Simulation summary

[PBE] WMoSeS2Te, sheet, +1.6% uniaxial strain along a shortest lattice vector (remark: doubtful): ionization energy = 5.74 eV
[PBEsol] YSc2InN4 (I-4m2, tetragonal), -1% uniaxial strain along [110]: atomic volume = 12.3 A^3/atom
[Stillinger-Weber (force field)] CdHgSe2 (Pmn21, orthorhombic): arithmetic mean of the Voigt and Reuss shear moduli = 24.65 GPa, Young's modulus (Voigt–Reuss–Hill average) = 63.96 GPa, Poisson's ratio ν_H in the Hill approximation = 0.297, longitudinal sound velocity v_l (polycrystalline) = 3.493 km s⁻¹, v_t (polycrystal) = 1.876 km s⁻¹, θ_D from elastic constants = 205.6 K
[PET-OMat-S (machine-learned potential)] TaNb2C3 (P2/m, monoclinic): arithmetic mean of the Voigt and Reuss shear moduli = 163.3 GPa, Young's modulus (Voigt–Reuss–Hill average) = 413.3 GPa, Poisson's ratio ν_H in the Hill approximation = 0.266, longitudinal sound velocity v_l (polycrystalline) = 7.223 km s⁻¹, v_t (polycrystal) = 4.080 km s⁻¹, θ_D from elastic constants = 600.9 K
[PBEsol] sodium bismuth disulfide (Cccm, orthorhombic): computed VBM–CBM gap = 0.91 eV [observed: NaBiS2 (alloy, Fm-3m): band gap 1.4 eV (nanostructure, optical absorption)]
[LDA] 4H-germanium, +2% biaxial strain in the (0001) plane: strain energy E_s = 9.070 meV/atom, average in-plane stress (σ_xx + σ_yy)/2 (tensile > 0) = 3.121 GPa
[PBE] SnGeS4, sheet, on the lattice of SnGeSe4: nearest-neighbor distance averaged over all atoms = 2.524 Å, thickness between the outermost atoms = 2.782 Å, mean S-site bond distance (CN = 3) = 2.571 Å
[PBEsol] Sr2CoAg (P4/mmm, tetragonal): atomic volume = 25.3 A^3/atom
[PBEsol] NiSn (Pnma, orthorhombic), -1.5% uniaxial strain along [001]: cell parameter a = 5.924 Å, cell length b = 3.815 Å, c-axis lattice parameter = 5.699 Å, density ρ = 9.148 g cm⁻³, nearest-neighbor distance averaged over all atoms = 2.529 Å, minimum first-shell distance around Sn = 2.529 Å
[EAM (force field)] Mo3Al (Fm-3m): incompressibility = 172 GPa
[PBEsol] Fe2SSe (P21/m, monoclinic): density ρ = 6.687 g cm⁻³, nearest-neighbor distance averaged over all atoms = 2.303 Å, cell parameter a = 5.639 Å, cell length b = 3.448 Å, c-axis lattice parameter = 6.064 Å, β angle of the conventional unit cell = 110.3 degrees
[PBE] orthorhombic lithium indium disulfide, +0.75% shear strain between [100] and [010]: lowest zone-center optical phonon frequency (negative if imaginary) = 55.57 cm^-1
[PBE+D2] TiSiC2 (P3m1), +1.5% biaxial strain in the (0001) plane: hole effective mass (harmonic mean over directions) = 0.381 m_0, strain energy E_s = 5.464 meV/atom, average in-plane stress (σ_xx + σ_yy)/2 (tensile > 0) = 5.040 GPa
[MACE-MPA-0 (machine-learned potential)] ReRu9 (P-6m2, hexagonal): atomic volume = 14.0 A^3/atom
[PBEsol] TiZr2O6 (I4/mmm), on the lattice of HfZr2O6: nearest-neighbor distance averaged over all atoms = 2.177 Å, mean Ti-site bond distance (CN = 8) = 2.155 Å
[HSE06@PBE] SnGe2SiO8 (C2/m, monoclinic), -1% biaxial strain in the (001) plane: computed VBM–CBM gap = 4.02 eV